Calculated properties

At the evGW@r²SCAN level, triclinic C<sub>6</sub>H<sub>4</sub>F<sub>8</sub>N<sub>2</sub>O<sub>6</sub> (space group P-1) (+0.8% biaxial strain in the (100) plane) shows a calculated lowest direct band-gap energy E<sub>dir</sub> of 10.53 eV.
At the DFT (LDA) level, rhombohedral Fe<sub>3</sub>C (iron carbide) (space group R-3c) (spins 120° order) shows a D(E) averaged from about 0.2 eV below to about 0.2 eV above E<sub>F</sub> of 1.213 states/eV per atom, a maximum local spin moment of 1.363 μB and an energy relative to the FM-initialized state of 80.52 meV per Fe atom.
At the DFT (r2SCAN) level, Ti4CoNi3 (space group P-1) (P-1 order with 50% unlike pairs) shows a D(E) averaged from about 0.4 eV below to about 0.4 eV above E<sub>F</sub> of 0.723 states/eV per atom and an energy per atom referenced to the Cm-ordered phase with 50% unlike pairs of -2.282 meV per atom.
At the PBEsol+SOC level, Ir3Al3Si (space group R-3m) (on the lattice of Co3Al3Si) shows a D(E) averaged from about 0.2 eV below to about 0.2 eV above E<sub>F</sub> of 0.355 states/eV per atom.
According to rev-vdW-DF2, CdSnMg2O4 (space group Pmm2) has an optical transition energy (median) of 4.237 eV.
At the vdW-DF2 level, orthorhombic Mg-Ti-Cd-Ga compound MgTiCdGa (space group Pmmm) (-1.5% biaxial strain in the (010) plane) shows a calculated E<sub>gap</sub> of 0.00 eV.
At the hybrid DFT (HSE06) level, ScB2N3 (space group Amm2) shows a volume of 10.3 Å³/atom.
At the EAM (force field) level, trigonal Ta-Mo-Fe compound TaMoFe<sub>4</sub> (space group P-3m1) (+1.2% biaxial strain in the (0001) plane) shows a volume of 13.3 Å³/atom.
At the DFT (r2SCAN) level, Mg3Cu2Hg2P4 (space group P-3m1) shows a density of 6.188 g/cm3, a mean NN distance of 2.542 Å, a unit cell dimension a of 3.991 Å, a lattice parameter c of 14.11 Å and a mean bond length between the Hg site and its 7 nearest neighbours of 2.893 Å.
At the DFT (r2SCAN) level, orthorhombic N3 P1 Zn2 (space group Cmce) shows a density of 5.602 g/cm3, a mean NN distance of 1.750 Å, a unit cell dimension a of 5.190 Å, a b lattice parameter of 9.467 Å, a lattice parameter c of 9.833 Å and a mean distance between the Zn site and its first-shell neighbors of 2.325 Å.
At the PET-MAD-S 1.6+D3(BJ) (machine-learned potential) level, C4H5BrN2O (space group P-1) (at 4 GPa) (remark: without LO-TO splitting) shows a highest Γ-point phonon frequency of 3622 cm^-1.
According to PET-OMAD-S (machine-learned potential), tetragonal platinum aluminum germanide Pt<sub>5</sub>AlGe (space group P4/mmm) has a bulk modulus B<sub>0</sub> of 214 GPa.
At the DFT-PBEsol level, rhombohedral magnesium iron tin oxide MgFeSn<sub>2</sub>O<sub>6</sub> (space group R3) shows a volume of 11.5 Å³/atom.
At the DFT (r2SCAN) level, cubic V-Fe compound VFe<sub>3</sub> (space group Pm-3n) (remark: doubtful) shows a D(E) averaged from about 0.2 eV below to about 0.2 eV above E<sub>F</sub> of 0.718 states/eV per atom, a spin polarisation in the vicinity of the Fermi level of -7.18 %, a polycrystalline shear modulus in the Voigt-Reuss-Hill approximation of 78.69 GPa, an E<sub>VRH</sub> of 201.4 GPa, a c<sub>11</sub> of 348.2 GPa and a c<sub>12</sub> of 54.17 GPa.
At the DFT (LDA) level, rhombohedral Ga (gallium) (space group R-3m) shows a D(E) averaged from about 0.2 eV below to about 0.2 eV above E<sub>F</sub> of 0.433 states/eV per atom.
At the hybrid DFT (HSE06) level, trigonal C4 Si2 Ta1 W1 (space group P3m1) shows a calculated E<sub>gap</sub> of 0.00 eV.
According to DFT-PBEsol, hexagonal Sc-V compound ScV<sub>2</sub> (space group P6/mmm) (+3% biaxial strain in the (0001) plane) has a volume of 16.5 Å³/atom.
According to DFT (r2SCAN), orthorhombic Ge1 Mo2 Nb4 Si3 (space group Immm) has a volume of 15.5 Å³/atom.
According to r²SCAN+D3(BJ), monoclinic copper vanadium sulfide CuV<sub>2</sub>S<sub>6</sub> (space group C2/m) (remark: doubtful: it includes the strain energy of another functional's geometry) has an E<sub>f</sub> of -0.67 eV atom⁻¹.
At the DFT-PBEsol level, cubic Li-Pt compound LiPt<sub>3</sub> (space group Pm-3m) shows a D(E) averaged from about 0.2 eV below to about 0.2 eV above E<sub>F</sub> of 0.566 states/eV per atom, a polycrystalline shear modulus in the Voigt-Reuss-Hill approximation of 98.15 GPa, an E<sub>VRH</sub> of 255.2 GPa, a c<sub>11</sub> of 303.1 GPa, a c<sub>12</sub> of 167.6 GPa and a c<sub>44</sub> of 125.8 GPa.
According to LAK, monoclinic hafnium zirconium nitride Hf<sub>3</sub>Zr<sub>2</sub>N<sub>5</sub> (space group C2/m) has a D(E) averaged from about 0.2 eV below to about 0.2 eV above E<sub>F</sub> of 0.305 states/eV per atom.
At the DFT (LDA) level, cubic Ti (titanium) (space group Fm-3m) shows a volume of 16.0 Å³/atom. As measured, Ti (P63/mmc) has a volume of 17.64 Å³/atom (diffraction).
According to DFT (r2SCAN), Lu3O4At (space group P4/mmm) has a polycrystalline shear modulus in the Voigt-Reuss-Hill approximation of 35.96 GPa, an E<sub>VRH</sub> of 92.90 GPa, a c<sub>11</sub> of 209.0 GPa, a c<sub>12</sub> of 72.76 GPa and a c<sub>13</sub> of 23.09 GPa.
According to r²SCAN+rVV10, Ta2Nb3Ag (space group Cmmm) has an E<sub>f</sub> of 0.15 eV atom⁻¹.
According to DFT (r2SCAN), brownmillerite Sr<sub>2</sub>Fe<sub>2</sub>O<sub>5</sub> (space group Pbcm) (+0.8% uniaxial strain along [010]) has a D(E) averaged from about 0.4 eV below to about 0.4 eV above E<sub>F</sub> of 0.173 states/eV per atom, a spin polarisation in the vicinity of the Fermi level of -65.66 %, a maximum local spin moment of 3.806 μB, an energy difference ΔE with respect to the unstrained lattice of 0.385 meV per atom and a uniaxial stress σ (positive in tension) of 0.621 GPa. When unstrained Sr2Fe2O5 (Pnma) is measured, the ordered moment is 4.5 μB (for Fe, 77 K).
At the hybrid DFT (HSE06) level, tetragonal Au-Cu-Zn compound Au<sub>2</sub>CuZn (space group P4/mmm) (remark: doubtful: it includes the strain energy of another functional's geometry) shows an E<sub>f</sub> of -0.17 eV atom⁻¹.
At the DSH level, tetragonal scandium gallium aluminum nitride Sc<sub>2</sub>GaAlN<sub>4</sub> (space group I-4) (+1.5% uniaxial strain along [110]) shows a calculated lowest direct band-gap energy E<sub>dir</sub> of 4.863 eV.
According to WC, rhombohedral niobium molybdenum tin germanide Nb<sub>3</sub>Mo<sub>3</sub>SnGe (space group R3) has a D(E) averaged from about 0.2 eV below to about 0.2 eV above E<sub>F</sub> of 0.413 states/eV per atom.
At the DFT-PBEsol level, tetragonal calcium gold copper arsenide Ca<sub>2</sub>AuCu<sub>4</sub>As<sub>3</sub> (space group P-4m2) (+2.4% biaxial strain in the (001) plane) shows a volume of 17.8 Å³/atom.
According to DD-r²SCANH, SrBi2O6 (space group P-31m) has an absorption edge at α = 10 μm⁻¹ of 4.182 eV, a power reflection coefficient at 589 nm of 10.85 %, a n(589 nm) of 1.982, an absorption index k at 589 nm of 0.000, a n(193 nm) of 2.062 and an absorption index k at 193 nm of 0.518.
According to DFT (LDA), tetragonal calcium aluminum gallium nitride Ca<sub>2</sub>AlGaN<sub>2</sub> (space group P4mm) has a volume of 15.2 Å³/atom.
According to MACE-MPA-0 (machine-learned potential), orthorhombic vanadium iron nitride V<sub>3</sub>FeN (space group Cmcm) has a bulk modulus B<sub>0</sub> of 174 GPa.